First-principles data

crystal, space group, system, expt., method, remark, result
B2CS, R3m, (11-20) in-plane biaxial strain of -2.4%, -, PET-MAD-S 1.6 (machine-learned potential), -, average volume per atom 9 Å³ per atom
BaSr2Cl6, P-6, -, -, GGA-PBEsol, -, calculated direct band gap 4.430 eV
lead titanium zirconium oxide (Pb2TiZrO6), P4/mcc, -, -, SevenNet-l3i5 (machine-learned potential), -, lowest q = 0 optical phonon frequency ν_opt (minus sign if imaginary) -292.9 1/cm
Mg2Zn3S4Se, R3m, (0001) in-plane biaxial strain of +3%, -, GGA-PBEsol, -, lattice parameter a 4.029 Å; lattice parameter c 46.84 Å; mass density 3.420 g cm⁻³; average nearest-neighbor distance 2.373 Å; distance from magnesium to the closest atom in its first coordination shell 2.437 Å; longest Mg–neighbour distance in the first coordination sphere 2.585 Å
SiGe5N8, I-4, (001) in-plane biaxial strain of +0.75%, -, PET-MAD-S 1.6 (machine-learned potential), -, average volume per atom 11 Å³ per atom
strontium hafnium zirconium oxide (Sr2HfZrO6), P4/mmm, -, -, PBE+U, doubtful, hole effective mass (harmonic mean over directions) 1.300 m₀
LaSbIn2O6, P-3m1, at 6 GPa, -, LAK, -, calculated band-gap energy 1.0 eV
wurtzite BeSe, -, -, "BeSe (zincblende, F-43m): smallest direct gap 5.5 eV (direct gap at zone centre)", LDA, -, calculated direct band gap 3.968 eV
beta-GaS, P63/mmc, +1% biaxial strain in the (0001) plane, unstrained GaS (P63/mmc): volume 21.57 Å³/atom (diffraction), PBE+D3(BJ), -, average volume per atom 22 Å³ per atom
delafossite CuRhO2, R-3m, +1.5% biaxial strain in the (0001) plane, unstrained CuRhO2 (R-3m): volume 11.71 Å³/atom (diffraction), SevenNet-0 (machine-learned potential), -, average volume per atom 12 Å³ per atom
MgSiSb2, R3m, -, -, GGA-PBE, -, mass density 3.904 g cm⁻³; average nearest-neighbor distance 2.633 Å; lattice parameter a 4.437 Å; lattice parameter c 22.15 Å; mean Mg-site bond distance (CN = 4) 2.770 Å
Cd2SeTe, P3m1, -, -, MS2, doubtful: it includes the strain energy of another functional's geometry, E_form -0.5 eV per atom